DFT results

formula; space group; system; theory; remark; result; measured
RuRh3; I4/mmm; (100) surface, 9.4 Å film; HSE06; doubtful; density of states within about 0.2 eV of the Fermi level 0.879 states/eV per atom; -
orthorhombic CdHgZn2Te4; Amm2, #38; neutral tellurium vacancy (next to 1 Cd, 1 Hg and 2 Zn), calculated in a cell of 32 atoms; DD-RSH-CAM; -; "calculated widest gap near the Fermi level 1.807 eV; calculated gap between filled and empty levels 1.807 eV"; -
In4AlGaAs2Sb4; C222; -; mBEEF; doubtful: it includes the strain energy of another functional's geometry; energy of mixing from In2AlAsSb2 and In2GaAsSb2 in the F222 structure -0.108 meV/atom; -
monoclinic ZnMoO4; -; magnesium atom occupying a zinc lattice site, 1 of 8 replaced; LDA; -; "calculated widest gap near the Fermi level 2.136 eV; calculated gap between filled and empty levels 2.136 eV"; undoped ZnMoO4 (wolframite, P2/c): band gap 3.22 eV
trigonal InGaSe2; P3m1, #156; 2D slab, 1-layer; PET-OMat-S+D3(BJ) (machine-learned potential); -; formation energy -0.44 eV/atom; -
tetragonal TiRhCu; I4mm, #107; neutral oxygen interstitial defect, relative to the pure elements, supercell of 27 atoms; LDA; doubtful: it includes the strain energy of another functional's geometry; formation energy -2.46 eV; -
tetragonal Ga3AlN4; I-42m, #121; neutral gallium on the aluminum site, calculated in a cell of 32 atoms; HSE06; -; "calculated widest gap near the Fermi level 3.521 eV; calculated gap between filled and empty levels 3.521 eV"; Ga3AlN4 (alloy, P63mc): band gap 3.95 eV (film, 106 nm, 300 K, spectroscopic ellipsometry)
hexagonal Zr3O; P6_322, #182; cobalt atom occupying a zirconium lattice site, 1 of 18 replaced; r²SCAN; -; "density of states within about 0.4 eV of the Fermi level 0.640 states/eV per atom; spin polarisation near the Fermi level 0.18 %; net spin moment of the cell 1.278 μB; largest spin moment on one atom 1.739 μB"; -